Computed values

| formula | space group | case | method | remark | result | experimental value |
|---|---|---|---|---|---|---|
| InAl2Sb3 | P3m1 | +0.5% uniaxial deformation along [0001] | SevenNet-l3i5 (machine-learned potential) | - | volume 32.3 Å3/atom | - |
| Sn2HfGeSi2N8 | Cm | - | MACE-MPA-0 (machine-learned potential) | - | ΔH_f -0.41 eV atom⁻¹ | - |
| FeCoNi | P3m1 | +2% uniaxial deformation along [0001] | GGA-PBEsol | - | a 2.447 Å; unit-cell parameter c 6.219 Å; D_calc 8.934 g cm⁻³; average nearest-neighbor distance 2.447 Å; shortest Co–X distance (X in the first shell) 2.447 Å; longest center-to-vertex distance in the Co coordination polyhedron 2.531 Å | - |
| In3B5N8 | P3m1 | - | revTPSS | - | D(E) averaged from about 0.4 eV below to about 0.4 eV above E_F 0.250 states/eV per atom | - |
| alpha-SnO | - | biaxial ε_∥ = -2%, (001) plane | rVV10 | - | lowest optical-branch frequency at the BZ center (negative for an imaginary mode) 111.8 cm-1 | - |
| alpha-quartz SiO2 | P3221 | -3% biaxial strain in the (0001) plane, other dimensions held | GGA-PBE | without LO-TO splitting | highest optical phonon frequency at Γ 1129 cm-1 | unstrained SiO2 (P3221): highest zone-centre phonon = 1157 cm⁻¹ (1.5 K, infrared reflectivity fit) |
| Mg10AlAs | Amm2 | +1.2% uniaxial deformation along [010] | MS2 | - | D(E) averaged from about 0.4 eV below to about 0.4 eV above E_F 0.367 states/eV per atom | - |
| GeSiO4 | P321 | P321 ordering, 25% unlike pairs | DFT-LDA | doubtful: it includes the strain energy of another functional's geometry | energy difference ΔE with respect to the P63 ordered configuration -9.219 meV/atom | - |